Simulation summary

crystal, symmetry, case, functional, remark, magnetic moment per atom [μ_B/atom], observed
Co3Sn2Se2, R-3m, -, DFT-PBEsol, -, 0.12, -
strontium barium ruthenium oxide SrBaRu₂O₆, "Fm3̄m, #225", -1.5% (001) biaxial strain, DFT-PBE, doubtful, 0.34, -
MgEu₂Ga₂ intermetallic, "P4/mbm, #127", -, PBE+U, -, 3.08, -
hexagonal Gd₂O₃, "P3̄m1, #164", +2.4% [0001] uniaxial strain, RPBE, -, 2.80, -
cobalt chromium oxide CoCr₂O₄, "F4̄3m, #216", -0.75% (111) biaxial strain, DFT-PBE, -, 0.86, "unstrained CoCr2O4 (spinel, Fd-3m): saturation moment per atom = 0.0257 μB"
WNb₂Mo₃Co₇ intermetallic, "R3m, #160", -, DFT (r2SCAN), -, 0.87, -
Na3VF7, P4/mbm, -, PBE+U, -, 0.09, -
Sr₂FeO₃F, "P4/nmm, #129", -0.5% (001) biaxial strain, hybrid DFT (HSE06), -, 0.71, -
Ru₃Co₂Ni intermetallic, "P3̄m1, #164", at the lattice parameters of Fe₃Co₂Ni, DFT (r2SCAN), -, 0.81, -
titanium hafnium niobium oxide TiHf₂NbO₈, "Cmmm, #65", +0.8% (001) biaxial strain, DFT-PBEsol, -, 0.07, -
FeCo₆ intermetallic, "Cmcm, #63", -, DFT-PBEsol, -, 1.73, -
BaMnGa4O8, Imm2, -, PBE+U, -, 0.36, -
Co₆TiSiGe₅, "P6mm, #183", -, DFT-PBE, -, 0.00, -
pyrochlore Y₂Mn₂O₇, -, antiferromagnetic order between adjacent (001) planes, hybrid DFT (HSE06), -, 0.00, "Y2Mn2O7 (Fd-3m): saturation moment per atom = 0.4818 μB (powder, 5 K, magnetization versus field)"
CrNbTe4, P2/m, on the lattice of CrVTe4, rev-vdW-DF2, -, 0.40, -
MnNbO2S2, Pm, at 8 GPa, DFT-PBEsol, -, 0.47, -
bismuth vanadium telluride BiVTe₄, "P2/m, #10", "-3.6% biaxial strain in (001), no Poisson relaxation", DFT-PBEsol, -, 0.14, -
Heusler FeCo₂Si, -, -, DFT (r2SCAN), -, 1.49, "saturation moment per atom = 1.5 μB (Heusler L2_1, low temperature magnetometry)"
CoPd, P3m1, -, DFT-PBEsol, -, 1.07, CoPd (phase not stated): saturation moment per atom = 1.16 μB
ReSeTe, "P6̄m2, #187", -, MS2, -, 0.07, -
barium titanium vanadium oxide Ba₂TiVO₆, "C2/c, #15", -, DFT (r2SCAN), -, 0.00, -
Ru₅Cu₃ intermetallic, "Im3̄m, #229", -, DFT-PBEsol, -, 0.36, -
manganese boride MnB₄, "Immm, #71", magnetic ordering: ferromagnetic, DFT (r2SCAN), -, 0.12, -
Ba2FeMoSe6, I4/m, at 6 GPa, DFT-PBEsol, doubtful, 0.20, -